| Crystal | Space group | System | Theory | Remark | Result | observed |
|---|---|---|---|---|---|---|
| BST 50/50 | P4mm | +2.4% [100] uniaxial strain | r²SCAN+D3(BJ) | - | energy relative to the unstrained cell 5.464 meV/atom; uniaxial stress, positive in tension 5.810 GPa | - |
| Li2GeTeO6 | R3 | biaxial ε_∥ = -1%, (11-20) plane | GGA-PBE | - | mean electron effective mass 0.56 m_e | - |
| VSnSe4 | - | isolated sheet, biaxially strained in plane by -0.75% | optB86b-vdW | - | density of states within about 0.2 eV of the Fermi level 0.506 states/eV per atom; spin polarisation near the Fermi level 59.07 %; largest spin moment on one atom 0.959 μB | - |
| InGaAl2O6 | R3 | under 7.5 GPa | GGA-PBEsol | - | hole mass (harmonic mean over directions) 1.770 m_e | - |
| NaCl-type strontium monosulfide | - | biaxial ε_∥ = +1.2%, (110) plane | GGA-PBEsol | - | energy relative to the unstrained cell 2.117 meV/atom; mean in-plane stress, positive in tension 1.244 GPa | - |
| Ge4SSe3 | Pm | +1% biaxial strain in the (001) plane, other dimensions held | GW (G0W0@PBE) | - | calculated band gap 1.26 eV | GeS0.25Se0.75 (alloy, Pnma): band gap = 1.27 eV (nanostructure, diffuse reflectance) |
| elemental manganese | Fm-3m | - | PET-OMat-S (machine-learned potential) | - | volume 11.2 Å³/atom | Mn (I-43m): volume = 12.20 Å³/atom (diffraction) |
| InGa3Al2Sb6 | Cm | -1.6% [010] uniaxial strain | HSE06@PBE | - | calculated band gap 0.81 eV | - |
| cadmium metastannate | C2/m | - | SevenNet-0 (machine-learned potential) | - | volume 14.6 Å³/atom | - |
| V2SSe2 | P-3m1 | - | PBE+D3(BJ) | - | volume 22.7 Å³/atom | - |
| NiMn3Te4 | C2/m | - | optB88-vdW | - | net magnetic moment 0.42 μB/atom | - |
| HfGe2SiO8 | P2 | - | SevenNet-l3i5 (machine-learned potential) | - | bulk modulus 215 GPa | - |
| InGaN2 | P3m1 | - | PBEsol+D3 | - | volume 13.4 Å³/atom | - |
| θ-tantalum(III) nitride | P-6m2 | - | DFT-LDA | - | volume 10.4 Å³/atom | volume = 10.78 Å³/atom (diffraction) |
| CuAlSn2O6 | R3 | - | GGA-PBEsol | - | lattice constant a 5.269 Å; lattice constant c 13.64 Å; density 6.438 g/cm³; mean distance to the nearest neighbour 1.975 Å | - |
| HfNb2CN2 | P3m1 | -1% biaxial strain in the (11-20) plane | GGA-PBEsol | - | density of states within about 0.2 eV of the Fermi level 0.398 states/eV per atom; energy relative to the unstrained cell 4.180 meV/atom; mean in-plane stress, positive in tension -6.071 GPa | - |
| Cu2Zn3O5 | Imm2 | - | r²SCAN | - | formation energy -1.19 eV/atom | - |
| HfCoNiSi2 | I-4m2 | -2.4% biaxial strain in the (001) plane | GGA-PBEsol | - | density of states within about 0.2 eV of the Fermi level 0.667 states/eV per atom; energy relative to the unstrained cell 13.10 meV/atom; mean in-plane stress, positive in tension -7.003 GPa | - |
| Cu2In2S3Se | C2 | biaxial ε_∥ = -1.5%, (001) plane | GGA-PBEsol | - | longest distance from Cu to its first shell of neighbours 2.423 Å; strain normal to the (001) plane 1.744 % | - |
| yttrium nickelate | R-3c | with the lattice vectors of LaNiO3 | GGA-PBE | - | net magnetic moment 0.15 μB/atom | - |
| MnP-type iron monoarsenide | Pnma | - | SevenNet-0 (machine-learned potential) | doubtful: it relaxed to a cell whose proportions differ from the given one's by over 8% | volume 13.4 Å³/atom | volume = 13.81 Å³/atom (diffraction) |
| ordered PbGe0.5Sn0.5 | P-4m2 | - | vdW-DF-cx | - | bulk modulus 37 GPa | - |
| Sc6VTe2 | P-62m | - | DFT-LDA | - | volume 21.1 Å³/atom | - |
| lutetium monosulfide | F-43m | - | PET-OMAD-S (machine-learned potential) | - | formation energy -1.53 eV/atom | LuS (Fm-3m): formation enthalpy = -416.6 kJ/mol (powder, 298 K, Knudsen effusion mass spectrometry with Gibbs-Duhem integration) |